1. Al$_4$SiC$_4$ (space group Pnma): r²SCAN+rVV10 volume 11.1 Å³ per atom; vs observed: Al4SiC4 (P63mc): volume = 11.20 Å³/atom (298 K, diffraction)
2. Ba$_2$GdCu$_3$O$_6$ (space group P4/mmm): r²SCAN+U density 6.70 g/cm³, energy above competing phases -14 meV/atom
3. Li2CdGeO4 (space group Pmn21): r2SCAN shear modulus 37 GPa, Young's modulus 97 GPa
4. La4AsTe3 (space group Cmmm): r²SCAN+rVV10 calculated band gap 0.00 eV
5. HfMn$_2$Ga$_5$ (space group I4/mmm), (1 1 4) facet: r2SCAN surface energy 1.10 J/m²
6. Co$_2$GeSi (space group P2$_1$): r2SCAN magnetic moment 0.00 μB per atom
7. Ba3Sb2O (space group Pbam), (010) surface: r2SCAN surface energy 0.47 J/m²
8. SrThIr$_4$ (space group F$\bar{4}$3m): r2SCAN shear modulus 70.5 GPa, Young's modulus 189 GPa